Computed values

compound; space group; system; functional; result; lab value
BaCO3; R3m; -; r2SCAN0; ΔEf -2.47 eV/atom; BaCO3 (witherite, Pnma): formation enthalpy = -1213 kJ/mol, or -2.5144 eV/atom (298 K)
AlSeCl; Pca21; -; r2SCAN+rVV10; net magnetic moment μ 0.00 Bohr magnetons per atom; -
Hg2SO4; P2/c; -; DD-r2SCANH with spin-orbit coupling; computed bandgap energy 4.27 eV; -
Re4Os2BeB2; #60; -; DFT (r2SCAN); cell volume per atom 11.6 Å³/atom; -
perovskite NaOsO3; -; NSP calculation; DFT (r2SCAN); computed bandgap energy 0.00 eV; NaOsO3 (Pnma): band gap = 0.1 eV (extrapolated to 0 K, by optical conductivity)
Ni5Be4B; #12; -; DFT (r2SCAN); ΔEf -0.38 eV/atom; -
Si(NH3)H4; #8; -; r2SCAN+rVV10; net magnetic moment μ 0.00 Bohr magnetons per atom; -
Th2SiTe2; #164; -; r2SCAN+rVV10; cell volume per atom 34.9 Å³/atom; -